compound  symmetry  system  lab value  theory  remark  result
InS  C2/m  -  InS (orthorhombic, Pnnm): band gap = 1.9 eV  GW (G0W0@PBE)  -  theoretical band gap 1.3 eV
VSnTe4  P3m1  spins alternating (10-10) planes  -  LDA  doubtful: it includes the strain energy of another functional's geometry  energy relative to the ferromagnetically initialized configuration 65.40 meV per V atom
GaSbSe$_2$Te  -  atomically thin sheet, ε$_{biax}$ = +1.5% in plane  -  PBE  -  theoretical band gap 0.2 eV
rock salt MgSe  Fm$\bar{3}$m  -  -  r²SCAN  -  VRH Poisson's ratio 0.216; polycrystalline longitudinal sound velocity 5.553 km/s; aggregate shear-wave velocity V$_S$ 3.342 km/s; θ$_D$ from elastic constants 402.7 K
WHfSe$_4$  -  atomically thin sheet  -  PBEsol  -  electronic DOS in a window of about ±0.2 eV centered on the Fermi energy 0.529 states/eV per atom
monoclinic Sn$_7$Ge$_3$Si$_6$  Pm  +3% (010) biaxial strain  -  r²SCAN  -  longest Ge–X distance (X = first-shell neighbor) 2.777 angstrom; perpendicular strain ε$_⊥$ along the (010) normal -1.749 %
orthorhombic YVO$_3$  Pnma  -  volume = 11.14 Å³/atom (diffraction)  PBE  -  volume per atom 11 Å³ per atom
cubic perovskite SrFeO3  Pm-3m  spins ferromagnetic  SrFeO3 (cubic perovskite, Pm-3m): ordered moment = 2.7 μB (for Fe, 77 K, stoichiometric, helical order)  HSE06  -  largest atomic spin magnetic moment 3.691 μB
trigonal Ti$_2$SSe$_3$  P3m1  -  -  optB88-vdW  without LO-TO splitting  highest phonon wavenumber at q = 0 (without LO–TO splitting) 343 cm⁻¹
monoclinic WIr$_3$O$_8$  C2/m  -  -  PBE  -  electronic DOS in a window of about ±0.4 eV centered on the Fermi energy 0.416 states/eV per atom
trigonal Mo$_2$Se$_3$Te  P3m1  -  -  PBE+D3(BJ)  -  directional harmonic mean hole mass ⟨1/m$_h$*⟩⁻¹ 1.167 m0
hexagonal LaCl$_3$  P6$_3$/m  -  -  WC  doubtful  conduction-band effective mass 8.18 m0